DFT results

According to LDA, ordered Mg$_{0.8}$Zn$_{0.2}$O (I4/m) (ε$_{biax}$ = +2% in the (001) plane) has a calculated bandgap energy of 3.1 eV.

At the GGA-PBEsol level, ScInO$_{3}$ (R3c) (+2.4% equibiaxial strain in (0001), other strain components zero) shows a calculated bandgap energy of 2.6 eV.

According to AM05, PbSi$_{5}$Ge$_{6}$ (P3m1) (+2% [0001] uniaxial strain) has a calculated bandgap energy of 0.0 eV.

At the optB88-vdW level, RuNiSi2 (P21) (+1% biaxial strain in the (001) plane) shows a calculated bandgap energy of 0.0 eV.

According to GGA-PBEsol, ZrVSe$_{4}$ (Pc) (ε$_{biax}$ = +0.8% in the (001) plane) has a calculated bandgap energy of 0.0 eV.

According to r2SCAN+rVV10, MnP-type FeAs has a calculated bandgap energy of 0.0 eV. As measured, FeAs (Pnma) has a band gap of 0 eV (metallic, no gap).

At the GGA-PBEsol level, K$_{2}$S (P6$_{3}$/mmc) shows a calculated bandgap energy of 2.2 eV.

According to HSE06, BaSrOSe (P4/mmm) (pressure: 4 GPa) has a calculated bandgap energy of 2.8 eV.

At the r2SCANh level, Sc$_{2}$AlN$_{3}$ (Immm) (+3% equibiaxial strain in (001), other strain components zero) shows a calculated bandgap energy of 1.6 eV.

At the GGA-PBE level, Ba$_{3}$CdTa$_{2}$O$_{9}$ (P$\bar{3}$m1) (ε$_{biax}$ = -0.75% in the (0001) plane) shows a calculated bandgap energy of 3.5 eV.

According to GGA-PBE, SrO2 (I4/mmm) has a calculated bandgap energy of 2.9 eV.

At the HSE06@PBE level, ordered CsCl$_{0.5}$Br$_{0.5}$ (C2/m) shows a calculated bandgap energy of 5.5 eV.